GeS [P3m1] / rev-vdW-DF2 / volume: 23.5 Å³ per atom [experiment: GeS (Pnma): volume = 20.48 Å³/atom (diffraction)]
TaNb2Ti2N5 [P3m1] / BEEF-vdW / volume: 10.6 Å³ per atom
HgSnBiSb [I2$_1$2$_1$2$_1$] / HISS / volume: 35.6 Å³ per atom
zinc blende InP, +0.8% strain applied along the [110] axis / OFR2 / volume: 25.5 Å³ per atom [experiment: unstrained InP (F-43m): volume = 25.03 Å³/atom (diffraction)]